DFT results

r²SCAN run on α-quartz SiO2 finished: calculated smallest direct gap = 6.886 eV; vs expt.: SiO2 (P42/mnm): optical gap 8.75 eV (single crystal, 290 K, optical absorption threshold)